Simulation summary

Within MACE-MPA-0 (machine-learned potential), cadmium aluminate (space group R3m, No. 160) is found to have a heat of formation of -2.53 eV atom⁻¹. Measurements on CdAl2O4 (Fd-3m) find a formation enthalpy of -1917 kJ/mol, or -2.838 eV/atom (298 K, Kubaschewski's thermochemical tables).
GaAlP₂ (space group P3m1, No. 156) (on the lattice of GaAlAs2) was studied in PET-MAD-S 1.6 (machine-learned potential), where its frequency of the lowest Γ-point optical mode (negative values denote imaginary frequencies) equals 103.5 cm-1.
Within EAM (force field), CoCu (space group P6₃/mmc, No. 194) is found to have a frequency of the lowest Γ-point optical mode (negative values denote imaginary frequencies) of 79.27 cm-1.
Within SevenNet-0 (machine-learned potential), Hf₂CoNi₃Si₄ (space group C222, No. 21) (+0.75% biaxial strain in the (001) plane) is found to have a volume of 13.7 Å^3/atom.
WMn₂P₁₂ (space group C2/c, No. 15) was studied in GGA-PBE, where its total magnetic moment per atom equals 0.00 μ_B/atom.
Within GGA-PBE, SnSi₃O₈ (space group C2/m, No. 12) (-2% uniaxial strain along [010]) is found to have a volume of 9.0 Å^3/atom.
MoCr₃O₈ (space group P2/m, No. 10) was studied in GGA-PBEsol, where its volume equals 9.8 Å^3/atom.
Within HSEsol, a nanosheet of zirconium trisulfide is found to have a theoretical direct gap E_g,dir of 1.973 eV.